Mg(ClO4)2·4H2O (C2/m): calculated and measured properties

Volume
- calculated, r²SCAN+D3: 9.95 Å³/atom
- calculated, r²SCAN+rVV10: 10.32 Å³/atom
- expt.: 10.97 Å³/atom (348 K, diffraction)